When K3Ac2BiO6 (C2/m) is calculated with DFT (r2SCAN), the theoretical band gap Eg is 3.97 eV.
We ran DFT (r2SCAN) on La4AlSn8 (Pmm2) and found that its theoretical band gap Eg is 0.00 eV.
When SrCa2TeO6 (P2_1/c) is calculated with hybrid DFT (HSE06), the theoretical band gap Eg is 5.14 eV.
We ran DFT (r2SCAN) on NbPd5Zn (P4/mmm) and found that its theoretical band gap Eg is 0.00 eV.
We ran DFT (r2SCAN) on Fe5RhIr6 (Cmmm) and found that its theoretical band gap Eg is 0.00 eV.
We ran hybrid DFT (HSE06) on Ca6ThTe8 (Fm-3m) and found that its theoretical band gap Eg is 2.12 eV.
When Ba3GeO (Pm-3m) is calculated with r2SCAN+rVV10, the theoretical band gap Eg is 0.00 eV. Measurements on Ba3GeO (Pnma) find an optical gap of 0.58 eV (at an unstated temperature, by diffuse reflectance, on a polycrystal).
When ScCrTeO6 (P-31c) is calculated with hybrid DFT (HSE06), the theoretical band gap Eg is 4.12 eV.
We ran hybrid DFT (HSE06) on RbNp2F7 (Cmmm) and found that its theoretical band gap Eg is 2.77 eV.
We ran hybrid DFT (HSE06) on Pt2NiSn (P4/mmm) and found that its theoretical band gap Eg is 0.00 eV.
When Sc2MnB6 (Pbam) is calculated with DFT (r2SCAN), the theoretical band gap Eg is 0.00 eV.
We ran hybrid DFT (HSE06) on NiCr2Te6 (P-31m) and found that its theoretical band gap Eg is 0.00 eV.